Simulation summary

At the PBE0@PBE level, the (100) facet of ordered In0.4Al0.6As in Imm2, No. 44 (6.2 Å film) shows an electron affinity of 4.4 eV. At the DFT (r2SCAN) level, β-Y2Si2O7 shows a lattice constant a of 6.884 Å, a lattice constant b of 8.991 Å, a lattice constant c of 4.733 Å and a β of the conventional cell of 101.8 °. As measured, Y2Si2O7 (C2/m) has a = 6.875, b = 8.97, c = 4.721 Å (powder diffraction, on the paper's own axes). At the rSCAN level, the (0001) facet of C40 CrSi2 (6.3 Å film) (remark: doubtful: it includes the strain energy of another functional's geometry) shows a surface energy of 2.0 J/m2. At the SevenNet-l3i5 (machine-learned potential) level, α-Sn in Fd-3m, No. 227 shows a shear modulus (Hill average) of 5.95 GPa, a Young's modulus (Hill average) of 16.63 GPa, an elastic constant C11 of 34.68 GPa, an elastic constant C12 of 22.81 GPa and an elastic constant C44 of 5.97 GPa. Experiment gives it a C11 of 69 GPa (inelastic neutron scattering), a C12 of 29 GPa (diamond) and a C44 of 36 GPa (gray tin (α), single crystal). Experiment gives Sn (I41/amd) a shear modulus of 21 GPa (polycrystal, rolled) and a Young's modulus of 54.3 GPa (polycrystal, 291 K, cast, static or longitudinal vibrations). At the DFT-PBEsol level, the (110) facet of PtNi3Al4 in P4/mmm, No. 123 (4.1 Å film) shows a density of states within about 0.2 eV of the Fermi level of 0.668 states/eV per atom. According to r2SCAN+D3(BJ)-ATM, TaNbO5 in P1, No. 1 (remark: doubtful: it includes the strain energy of another functional's geometry) has a formation energy of -2.9 eV/atom. At the DFT-PBE level, the neutral hydrogen interstitial in PbSiGe2 in P1, No. 1 (32-atom cell, from the pure elements) (remark: doubtful: it relaxed to a cell whose proportions differ from the given one's by over 8%) shows a formation energy of 0.9 eV. At the hybrid DFT (HSE06) level, a sheet of MgCdCl4 in C2/m (2 layers) shows an electron affinity of 3.3 eV. According to r2SCAN+rVV10, the (11-20) surface of CaFCl in P63/mmc (3.9 Å film) has a surface energy of 0.5 J/m2. According to DFT-PBEsol, AlSb (remark: doubtful: it includes the strain energy of another functional's geometry) has a formation energy of -0.1 eV/atom. Measurements on it find a formation enthalpy of -50.4 kJ/mol (298 K). At the SevenNet-0 (machine-learned potential) level, the (001) facet of ordered Zr0.5Ti0.5O2 in I4_1/a, No. 88 (10.4 Å film) shows a surface energy of 0.8 J/m2. At the DFT-PBE level, neutral magnesium on the zinc site in ordered Mg0.5Zn0.5O in P3m1, No. 156 (36-atom cell) shows a mean outward shift of the defect site's first shell of neighbours of -0.021 Å and a largest shift of a host atom of 0.039 Å. At the DFT (r2SCAN) level, Ta substituting for W in WTiSiGe in Pmm2 (1 in 8) shows a substitution energy of -0.6 eV. At the DFT-PBEsol level, AlGa3As2N2 in Fmm2, No. 42 shows a formation energy of -0.3 eV/atom. According to LAK, neutral titanium on the aluminum site (site 1 of 3) in ZrGa2-type TiAl2 (36-atom cell, Ti-rich) (remark: doubtful: it includes the strain energy of another functional's geometry) has a formation energy of 0.0 eV. At the DFT (r2SCAN) level, the (100) surface of Hf2TiN3 in C2/m (19.9 Å film) (remark: doubtful: it includes the strain energy of another functional's geometry) shows a surface energy of 1.8 J/m2.